Computed values

| Crystal | Symmetry | Case | Method | Calculated bandgap energy [eV] | observed |
|---|---|---|---|---|---|
| ordered CdSe0.2Te0.8 | I-4, tetragonal | - | PBE0-1/3 | 2.55 | CdSe0.2Te0.8 (alloy, F-43m): band gap 1.43 eV (photoluminescence) |
| Ge3Si6C | Cm, monoclinic | +3% [001] uniaxial strain, lateral dimensions fixed | BEEF-vdW | 0.18 | - |
| BN | F-43m | - | HSE06 | 5.92 | band gap 6.0 eV (cubic (zincblende), indirect) |
| CsRbLi4I6 | C2/m, monoclinic | - | TPSS | 3.99 | - |
| TaV3Pt4 | I4/mmm, tetragonal | - | HSE06 | 0.00 | - |
| VRu2 | Immm, orthorhombic | - | HSE06 | 0.00 | - |
| YLaNi4Ga2 | P-6m2, hexagonal | - | HSE06 | 0.00 | - |
| AlB4N5 | Imm2, orthorhombic | at 12 gigapascals | r²SCAN | 3.87 | - |
| TiNb3C2N2 | P4/mmm, tetragonal | - | r²SCAN | 0.00 | - |
| Ca2P2O7 | C2/m, monoclinic | - | BEEF-vdW | 5.42 | Ca2P2O7 (phase not stated): optical gap 8.3 eV |
| GaB3Sb2As2 | Cm, monoclinic | uniaxially strained by -2% along [010] | LAK | 0.00 | - |
| CaBi2HfO6 | R3, rhombohedral | -3.6% biaxial strain parallel to (0001) | MN15 | 5.86 | - |
| ordered Sr0.25Ca0.75Ge | Cm, monoclinic | uniaxially strained by -2% along [100] | HSE12s | 0.00 | - |
| Sc6AlN7 | Immm, orthorhombic | -1.6% biaxial strain parallel to (001) | HSE12s | 1.21 | - |
| LiTaIrAl | F-43m, cubic | +4.5% biaxial strain parallel to (001) | HSE06 | 0.76 | - |
| MgScTa | I4mm | on the lattice of MgScZr | HSEsol | 0.00 | - |
| Na3Hg2In3Te8 | P-4, tetragonal | at 1.5 gigapascals | GW (G0W0 from HSE06) | 1.67 | - |
| ordered Mg0.5Zn1.5Cu | Cmmm, orthorhombic | - | HSEsol | 0.00 | - |
| C15 TiCr2 | - | uniaxially strained by +0.5% along [111] | HSE06 | 0.00 | - |
| PbTi2SnO6 | Amm2, orthorhombic | - | HSE06 | 2.45 | - |
| MgZnSn2As4 | I-4, tetragonal | -1% biaxial strain parallel to (100) | LC-ωPBE | 5.49 | - |
| In2S | P-3m1, trigonal | - | r²SCAN-L | 0.00 | - |
| GaAl2As2Sb | Imm2, orthorhombic | +2.4% biaxial strain parallel to (010) | LDA | 0.82 | - |
| Ga2AlBSb4 | I-42m, tetragonal | - | r²SCAN+SOC | 0.51 | - |